A neutral Na vacancy in Na2Li4InSb in R-3m (32-atom cell) was studied in PBEsol, where its average outward movement of the atoms coordinating the defect site equals -0.175 Å and its maximum host-atom displacement equals 0.731 Å.
The (10-10) surface of Mg5Pb in P-62m (4.8 Å film) was studied in PET-MAD-S 1.6 (machine-learned potential), where its specific surface energy equals 0.77 J m⁻².
Within PBE+D3(BJ), a freestanding sheet of orthorhombic LuLaTe₆ in No. 38 (1 layer) (remark: doubtful) is found to have a work function φ of 4.87 eV.
Within LDA, the (001) facet of orthorhombic palladium monosilicide (12.2 Å film) is found to have a N(E) within ~0.2 eV of EF of 0.406 states/eV per atom.
Experimentally, WN (P-6m2) has a = 2.893, c = 2.826 Å (hexagonal, WC type (Bh), possibly oxygen-containing). WC-type tungsten mononitride was studied in PBEsol, where its lattice parameter a equals 2.849 Å and its c equals 2.875 Å.
rhombohedral La₃ScO₆ in No. 146 was studied in AM05 (remark: doubtful), where its reciprocal of the direction-averaged inverse hole effective mass equals 1.957 m0.
In experiments on NbSe2 (P63/mmc), the work function is 5.9 eV. A freestanding sheet of hexagonal niobium diselenide (NbSe₂) in No. 194 (1 layer) was studied in LDA, where its work function φ equals 5.78 eV.
The (11-20) facet of trigonal PdNiSi in No. 156 (5.9 Å film) was studied in SevenNet-0 (machine-learned potential), where its specific surface energy equals 1.35 J m⁻².
Within r2SCAN, a freestanding sheet of hexagonal gallium telluride in No. 194 (1 layer) is found to have a CBM depth below vacuum of 3.68 eV.
trigonal InGaSeTe in No. 156 was studied in PBE+D3(BJ), where its formation energy per atom equals -0.36 eV/atom.
Within PBE, WMoPt3Al7 in P312 is found to have a N(E) within ~0.4 eV of EF of 0.444 states/eV per atom.
Within PBE, a (110)-oriented slab of PdHg (about 11 Å thick, with In for the outermost Hg) is found to have a work function φ of 4.24 eV.
The (010) surface of HfZrTiN3 in Imm2 (4.4 Å film) was studied in PBE, where its work function φ equals 2.47 eV.
Experimentally, NiFe (alloy, Fm-3m) has an ordered moment of 2.6 μB (for Fe, neutron diffuse scattering). tetragonal NiFe in No. 123 was studied in PBEsol, where its N(E) within ~0.2 eV of EF equals 1.129 states/eV per atom, its electron spin polarization in an energy window around EF equals -45.34 % and its maximum site-projected spin moment equals 2.335 μ_B.
A (10-10)-oriented slab of Sc₂AlN₃ (about 8 Å thick ({211} on the underlying cubic axes), with Lu for the outermost Sc) was studied in PBE, where its average nearest-neighbour interatomic distance equals 2.034 Å, its thickness d from the bottommost to the topmost atom equals 7.006 Å and its nearest-neighbour separation between a substitutional atom and the host film equals 2.123 Å.
Within PBEsol, a (100)-oriented slab of TaMoGe₂Si₂ (about 8 Å thick (on the ordered crystal's own axes), with C for the outermost Ge) is found to have an average nearest-neighbour interatomic distance of 2.238 Å, a thickness d from the bottommost to the topmost atom of 6.464 Å and a nearest-neighbour separation between a substitutional atom and the host film of 1.978 Å.